Simulation summary

Calculations on CHN₅O₃ (Cc) ([001] axis strained uniaxially by -2.4%) with HSE06+D3 (remark: doubtful: two programs disagree under rVV10) yield a unit cell dimension b of 9.302 Å. Measurements on CHN5O3 (Cc) find a = 7.995, b = 9.14, c = 6.227 Å (single crystal, 173 K, single-crystal X-ray diffraction, on the paper's own axes).
Calculations on chalcopyrite cadmium germanium diphosphide ((001) in-plane biaxial strain of +3%) with HSE06 yield a calculated electronic band gap of 1.45 eV. In the lab, unstrained CdGeP2 (I-42d) shows a band gap of 1.8 eV.
Calculations on CsInBiH (P3m1) ((0001) in-plane biaxial strain of +1%) with HSE06 (remark: doubtful) yield a calculated minimum vertical band gap of 0.430 eV.
With LDA, we obtain for MgHgZnS₃ (Imm2) an electron band mass of 0.15 mₑ.